monoclinic Ba5Mg4In4(1 0 1) slab in C2/m, 4.7 Å film by PBEsol -> work function 2.39 eV
rhombohedral TeSe2 in R-3m, sheet, 1 layer by HISS -> computed smallest direct gap 1.638 eV
triclinic Cu4Hg2Sn2Te7I in P1, close pair by HSE06 -> computed gap between filled and empty levels 0.066 eV
orthorhombic Nb4W2Si3Ge in Amm2 by MACE-MPA-0 (machine-learned potential) -> bulk modulus 228 GPa
orthorhombic Rb2LiVO4 in Cmc21, neutral Rb self-interstitial (Rb_i), 32-atom cell by HSE06 -> computed widest gap near the Fermi level 2.940 eV, computed gap between filled and empty levels 1.726 eV, net spin moment of the cell 1 μB, largest spin moment on one atom 0.757 μB [measured: Rb2LiVO4 (Cmc21): optical gap = 3.8 eV (at an unstated temperature, by diffuse reflectance, on a polycrystalline sample)]
cubic ordered Ba0.5Sr0.5Mg2 in F-43m, neutral vacant Ba site (Va_Ba), 24-atom cell by PBEsol -> density of states within about 0.4 eV of the Fermi level 0.834 states/eV per atom
rhombohedral NiCu3Al(11-20) slab in R3m, 9.1 Å film by EAM (force field) -> surface energy 1.59 J/m²
cubic LaFeF6(0 0 1) slab in Fm-3m, 4.3 Å film by EV93 -> largest spin moment on one atom 4.169 μB
tetragonal CaCu4Zn4(1 0 1) slab in I4/m, 3.8 Å film by r2SCAN -> mean distance to the nearest neighbour 2.468 Å, distance between the film's outermost nuclei 2.468 Å, shortest distance between two atoms 2.368 Å
tetragonal Hf3Sc3Mn2Ru4 in I4/mmm by vdW-DF2 -> density of states within about 0.4 eV of the Fermi level 0.768 states/eV per atom, spin polarisation near the Fermi level -47.76 %, largest spin moment on one atom 1.463 μB
orthorhombic Mg2La3Pt2AuIn in Amm2, neutral La self-interstitial (La_i), 36-atom cell by HSE06 -> density of states within about 0.4 eV of the Fermi level 0.520 states/eV per atom
rhombohedral Be6NiZn in R-3m, Ga replacing Be (Ga_Be) (next to 10 Be, 1 Ni and 3 Zn), 1 in 24 by PBEsol (remark: doubtful) -> substitution energy 0.74 eV